Nb3CrSe6 (P6322): calculated and measured properties

Lattice constant a
- calculated, GGA-PBEsol: 5.955 Å
- lab: 5.976 Å (powder X-ray diffraction)

Lattice constant c
- calculated, GGA-PBEsol: 12.49 Å
- lab: 12.567 Å (powder X-ray diffraction)